[HSE06] Li2SbNbO6 [Amm2]: theoretical band gap = 3.01 eV
[GGA-PBEsol] HfLu [P-6m2]: theoretical band gap = 0.00 eV
[r2SCAN+D4] InGaSSe [P-6m2], -0.75% biaxial strain in the (0001) plane: theoretical band gap = 1.31 eV
[LDA] In6AlSb2As5 [Cm]: theoretical band gap = 0.00 eV
[LDA] YScInN3 [Imm2]: theoretical band gap = 1.07 eV
[HSE06@PBE] Bi3InTe6, sheet: theoretical band gap = 0.91 eV
[PBE0@PBE] ordered MoS0.25Se1.75 [Cm]: theoretical band gap = 1.82 eV
[r²SCAN] CoPdSi2 [P21], +3% biaxial strain parallel to (100): theoretical band gap = 0.00 eV
[PBE0@PBE] In4Te2SeS [P3m1], ordered P3m1 structure with 0% unlike-atom pairs: theoretical band gap = 1.19 eV
[GW (G0W0 from LDA)] HfZrO4 [Cmmm]: theoretical band gap = 5.44 eV
[LDA] strontium gallium tantalate (Sr2GaTaO6) [I4/m], (001) in-plane biaxial strain of +1%, no out-of-plane cell relaxation: theoretical band gap = 3.93 eV
[PBE+D3(BJ)] LuCuF2Cl2 [P4mm]: theoretical band gap = 0.65 eV
[LDA] RuIrNiSi6 [I4mm], under 4.5 GPa: theoretical band gap = 0.00 eV
[PBE+D3(BJ)] TiSSe [P21/m]: theoretical band gap = 0.00 eV
[LAK] Sc2AlBiO6 [R3], ordered R3 structure with 25% unlike-atom pairs: theoretical band gap = 3.36 eV
[PBE0@PBE] Sr2ZrSnO6 [I4/m]: theoretical band gap = 6.44 eV
[HSE06] Ge2SSe, sheet: theoretical band gap = 1.41 eV
[GGA-PBE] CsLiNb2O6 [R32]: theoretical band gap = 1.50 eV
[GGA-PBE] RuCo2MnNi4 [P-4m2]: theoretical band gap = 0.00 eV
[LDA] SrAsNO2 [I4/mcm], on the lattice of SrSbNO2: theoretical band gap = 0.00 eV
[PBEsol0] HgZn2SeTe2 [P3m1]: theoretical band gap = 0.45 eV
[GGA-PBEsol] BeTeO4 [I-4]: theoretical band gap = 2.78 eV
[HSE06@PBE] ordered Ge0.5Si0.5O2 [C2221], sheared by +3.6% between the [010] and [100] axes: theoretical band gap = 5.94 eV
[rVV10] AlB2-type CaSi2 [P6/mmm]: theoretical band gap = 0.00 eV; vs measured: CaSi2 (6-layer polytype, R-3m): band gap = 0 eV (metallic, no gap)